HSE12 gives Pt3Sc2Zn3Zr [#38] a mean atomic volume of 17.4 A^3/atom. GGA-PBEsol predicts that GeO2 [Pnma] has a theoretical energy band gap of 2.48 eV. As measured, GeO2 (rutile, P42/mnm) has a band gap of 4.68 eV (10 K, optical absorption). MACE-MPA-0 (machine-learned potential) gives HfOSe [P4/nmm] (-1.5% biaxial strain in the (110) plane) a mean atomic volume of 14.3 A^3/atom. MACE-MPA-0 (machine-learned potential) predicts that LuO3Y [#62] (biaxially strained by +3% in the (100) plane, cell otherwise fixed) has a strain energy of 22.80 meV/atom and an average in-plane normal stress (+ tensile, − compressive) of 8.402 GPa. LDA predicts that InSeBr [P63mc] has a mean atomic volume of 26.6 A^3/atom. GGA-PBEsol gives Ba6CdIn3Zn2 [#71] a mean atomic volume of 34.9 A^3/atom. SOGGA predicts that MoMn3Te4 [P-43m] (remark: doubtful) has a mean atomic volume of 24.0 A^3/atom. GGA-PBEsol gives Al2NbNi4Sc [#187] a theoretical energy band gap of 0.00 eV.